Computed values

Formula; Symmetry; System; experimental value; Functional; Remark; Result
Au3 Cu1 O8 Rb4; Cm; -; -; PBEsol+DMFT; -; "largest long-lived d-shell local moment in the paramagnetic state 0.058 μB; largest unscreened (instantaneous) d-shell local moment 0.827 μB"
Li2 S2 Sr1; I4₁/amd; -; -; DFT-HSE06; -; calculated band gap 4.02 eV
Al1 In6 Sb7; R3m; -; -; PBEsol+D3(BJ); doubtful: it includes the strain energy of another functional's geometry; E_form 0.02 eV per atom
Hf1 Mo3 N6 Ti2; P3m1; -; -; optB88-vdW; -; D(E) averaged from about 0.4 eV below to about 0.4 eV above E_F 0.435 states/eV per atom
Ge1 Ir3 Pd1 Si3; R3; -; -; r²SCAN-L; -; D(E) averaged from about 0.2 eV below to about 0.2 eV above E_F 0.336 states/eV per atom
Ni9ZnSn2; P4/mmm; -; -; DFT-HSE06; -; magnetic moment 0.40 μB/atom
Pb2GeSe4; P21/m; -; -; WC; -; m_e* 0.26 m₀
C₄H₆N₆O₃; C2/c; at 1 GPa; -; DFT (LDA); -; calculated band gap 2.21 eV
Ga1 O2 Tl1; Ima2; -; -; MACE-MPA-0 (machine-learned potential); -; incompressibility 63 GPa
Sr2Ca2SiGe; Imma; -; -; MVS; -; m_e* 0.41 m₀
C₁₆H₁₀ZnN₄S₄; C2; -; -; r²SCAN+D3(BJ); doubtful; m_e* 3.11 m₀
Au1 Cu1; Pm3̄m; -1.2% biaxial strain in the (001) plane; -; AM05; doubtful: the k-mesh, or the interpolation on it, may be too coarse; ΔE vs. the undeformed cell -1.057 meV atom⁻¹
C10H10Br4N2Zn; P21/c; -; -; rVV10; -; m_e* 3.93 m₀
C16H8N2; P-1; at 3 GPa; -; r²SCAN+D3(BJ); -; lowest Γ-point phonon frequency excluding acoustic modes (imaginary reported as negative) 83.04 1/cm
Fe2 Mn5 Ni7; P4/mmm; +3.6% biaxial strain in the (001) plane, other dimensions held; -; DFT-HSE06; -; "D(E) averaged from about 0.4 eV below to about 0.4 eV above E_F 0.156 states/eV per atom; spin polarization around the Fermi energy 49.55 %; highest spin moment of any atom 4.075 μB"
Ag2 Co3 Mo3; Pmm2; -; -; EAM (force field); -; mean atomic volume 15.3 Å^3/atom
BaAg2GeSe2Te2; Fmm2; -; -; mTASK; -; calculated smallest valence-to-conduction band gap at the same k-point 0.986 eV
antimony oxybromide (SbOBr); P4/nmm; +4.5% biaxial strain in the (001) plane, other dimensions held; -; LDA (VWN); -; hole effective mass (harmonic mean over directions) 0.934 m₀
F8 In1 Li2 Ni1; Cmmm; at 6 GPa; -; DFT-r2SCAN; doubtful; m_e* 3.00 m₀
NbCoCu4; F-43m; on the lattice of NbIrCu4; -; r²SCAN+rVV10; -; magnetic moment 0.11 μB/atom
Al1 Sb1 Si1; P3m1; -; -; DFT-PBEsol; -; mean atomic volume 26.1 Å^3/atom
hexagonal lanthanum oxide; -; -; La2O3 (Ia-3): volume 18.62 Å³/atom (diffraction); PBEsol+D3(BJ); -; mean atomic volume 15.5 Å^3/atom
SrBi2O4; C2/m; at 2 GPa; -; rev-vdW-DF2; -; mean atomic volume 17.1 Å^3/atom
Fe5 Ni4 Pt4; I4/m; at 8 GPa; -; BEEF-vdW; -; magnetic moment 1.35 μB/atom